Computed values

* seifertite (SiO2) in Pbcn: PBEsol calculated smallest direct gap 5.592 eV; vs experiment: SiO2 (P42/mnm): optical gap = 8.75 eV (single crystal, 290 K, optical absorption threshold)
* orthorhombic SnSi3Ge4 in Amm2, No. 38, -1.2% [010] uniaxial strain: PBEsol energy relative to the unstrained cell 1.370 meV/atom, uniaxial stress, positive in tension -1.534 GPa
* cubic cadmium telluride: PET-OMat-S (machine-learned potential) longitudinal speed of sound in a polycrystal 3.057 km/s, transverse speed of sound in a polycrystal 1.525 km/s, elastic Debye temperature 153.7 K; vs experiment: longitudinal speed of sound = 3.4 km/s (zincblende, 300 K), transverse speed of sound = 1.7 km/s (zincblende, 300 K), Debye temperature = 161 K (calorimetric, low-temperature heat capacity)
* hexagonal AlBNAs in P-6m2, No. 187: PBE+D3 calculated smallest direct gap 0.705 eV
* Pb2ZrTiO6 in P4mm, P4mm order with 33% unlike pairs: PBEsol+U (remark: doubtful: it includes the strain energy of another functional's geometry) energy relative to the I4mm order -4.038 meV/atom
* trigonal BAl2N3 in P3m1, No. 156, P = 12 GPa: HSE06@PBE calculated band gap 4.35 eV
* Zr3TiPt4Si4 in Pm, +2% biaxial strain in the (001) plane: r2SCAN lattice constant a 6.699 Å, lattice constant b 3.960 Å, lattice constant c 7.414 Å, density 10.25 g/cm³, mean distance to the nearest neighbour 2.554 Å, shortest distance from Pt to its first shell of neighbours 2.420 Å
* CuPt-ordered GaAlAs2 in R3m, No. 160, -3% [0001] uniaxial strain: CHGNet 0.3.0 (machine-learned potential) lowest optical phonon at the zone centre (negative if imaginary) 50.27 cm⁻¹
* delafossite ScCuO2 in R-3m, No. 166, applied [11-20]–[1-100] shear of +0.75%: rigid-ion Morse (force field) energy relative to the unstrained cell 0.176 meV/atom, shear stress 0.590 GPa
* ilmenite-type lithium niobate in R-3, No. 148, ε_biax = -2.25% in the (0001) plane, all other strains zero: LDA calculated band gap 3.83 eV; vs experiment: unstrained LiNbO3 (R3c): optical gap = 3.78 eV (single crystal, indirect, non-reduced crystal, optical absorption)
* orthorhombic Ca2Sc2O5 in Ima2, No. 46: PBE volume 13.9 Å³/atom
* ReB4 in Immm: r2SCAN density of states within about 0.2 eV of the Fermi level 0.199 states/eV per atom
* rhombohedral In5P4As in R3m, No. 160, applied [0001]–[1-100] shear of +6.75%: LAK mean electron effective mass 0.08 m_e
* trigonal Ir3CoAl6 in P3m1, No. 156: PBEsol formation energy -0.66 eV/atom
* hexagonal Ti3Pb in P6_3/mmc, No. 194, (0001) in-plane biaxial strain of +3.6%: SevenNet-0 (machine-learned potential) volume 19.4 Å³/atom
* orthorhombic As3N5 in Imm2, No. 44, (100) in-plane biaxial strain of +2.4%: r²SCAN+rVV10 hole mass (harmonic mean over directions) 1.375 m_e, energy relative to the unstrained cell 6.415 meV/atom, mean in-plane stress, positive in tension 4.003 GPa
* monoclinic In8P7Sb in Cm, No. 8: SCAN calculated band gap 0.00 eV
* YNbO4 in P2/c: LDA hole mass (harmonic mean over directions) 1.712 m_e
* trigonal InAlN2 in P3m1, No. 156: PBE hole mass (harmonic mean over directions) 0.389 m_e
* orthorhombic Ti5Nb in Pmmm, No. 47, ε_biax = +2.4% in the (010) plane, all other strains zero: PET-MAD-S 1.6 (machine-learned potential) (remark: doubtful: it relaxed to a cell whose proportions differ from the given one's by over 8%) energy relative to the unstrained cell 14.10 meV/atom, mean in-plane stress, positive in tension 5.373 GPa
* MgAg2 in Immm, -1.5% uniaxial strain along [001]: PET-MAD-S 1.6 (machine-learned potential) energy relative to the unstrained cell 0.599 meV/atom, uniaxial stress, positive in tension -0.793 GPa
* rhombohedral Ti4Co7Ge3Si3 in R3m, No. 160, P = 2 GPa: r2SCAN volume 12.4 Å³/atom
* TiWN2 in P-6m2, at 4 GPa: PBEsol (remark: without LO-TO splitting) highest zone-center phonon frequency 640 cm-1
* Bi3In2GaSe6Te3, sheet: PBEsol (remark: doubtful) electron affinity 4.32 eV